DFT results

Pb2SnS3 in Immm, (100) surface, 8.3 Å film
functional: HSE
ionization potential: 4.85 eV

orthorhombic Cs2Se in Fdd2, (010) surface, 19.2-Å-thick slab
functional: DFT-LDA
ionization potential: 2.85 eV

monoclinic SnI2 in C2/m, nanosheet, number of layers: 2
functional: optB88-vdW
ionization potential: 6.02 eV
expt.: SnI2 (C2/m): ionisation energy 5.64 eV (film, UPS)

orthorhombic BiGaO3 in Pcca, (001) surface, 14.9-Å-thick slab
functional: r2SCAN+SOC
ionization potential: 5.13 eV

Y2Cu2GeSn in P3m1, (11-20) surface, 4.4 Å film
functional: BEEF-vdW
ionization potential: 3.71 eV

InGa3Al2P6 in C2, (100) surface, 17.6 Å film
functional: r2SCAN+D3(BJ)-ATM
ionization potential: 5.66 eV

monoclinic Pb3S2Se in C2/c, (010) surface, 19.0-Å-thick slab
functional: HSE
ionization potential: 4.64 eV

orthorhombic Mo2SSe3 in Pmc21, nanosheet, number of layers: 2
functional: DFT-LDA
remark: doubtful
ionization potential: 5.80 eV

tetragonal AgInSe2, (110) surface, 8.6-Å-thick slab
functional: GGA-PBEsol
ionization potential: 5.62 eV

Ga4BP5 in R3m, (11-20) surface, 7.4 Å film
functional: DFT-LDA
ionization potential: 5.48 eV

Mg2Zn3S3Te2 in R3m, (11-20) surface, 8.2 Å film
functional: HSEsol
ionization potential: 6.12 eV

orthorhombic K5H4F in Immm, (100) surface, 3.9-Å-thick slab
functional: HSE
ionization potential: 4.16 eV